Simulation summary

In4Ga4S3Se5 (P3m1) | PBE+D3 (remark: doubtful: it includes the strain energy of another functional's geometry) | formation enthalpy -0.58 eV atom⁻¹
Cs3NiF6 (P-1) | PBE+U | formation enthalpy -2.63 eV atom⁻¹
In2Al4PAs5 (Cm) | PW91 | formation enthalpy -0.45 eV atom⁻¹
AuCu3-type MgPd3 | DFT-PBE | formation enthalpy -0.47 eV atom⁻¹
ScInGa2O6 (Cm) | DFT-r2SCAN (remark: doubtful: it includes the strain energy of another functional's geometry) | formation enthalpy -2.34 eV atom⁻¹
C15 ZrFe2 (Fd-3m) | DFT-r2SCAN (remark: doubtful: it includes the strain energy of another functional's geometry) | formation enthalpy -0.21 eV atom⁻¹ [experiment: formation enthalpy = -75 kJ/mol (298.15 K, value recommended from a review of earlier thermodynamic measurements)]
Ba2Ge2Se3Te3 (Cm) | DFT (LDA) | formation enthalpy -0.75 eV atom⁻¹
zinc-blende lithium bromide | SevenNet-0+D3(BJ) (machine-learned potential) | formation enthalpy -1.74 eV atom⁻¹ [experiment: LiBr (Fm-3m): formation enthalpy = -1.815 eV/atom (298 K)]
Rb2MoHgF6 (Fm-3m) | PW91 (remark: doubtful: it includes the strain energy of another functional's geometry) | formation enthalpy -2.34 eV atom⁻¹
SnPtSe4 (P3m1) | PBE+D3(BJ) | formation enthalpy -0.35 eV atom⁻¹
YRe2SiC (Cmcm) | DFT-PBEsol (remark: doubtful: it includes the strain energy of another functional's geometry) | formation enthalpy -0.50 eV atom⁻¹
ZrNbN2 (P3m1) | PET-OMAD-S (machine-learned potential) | formation enthalpy -1.57 eV atom⁻¹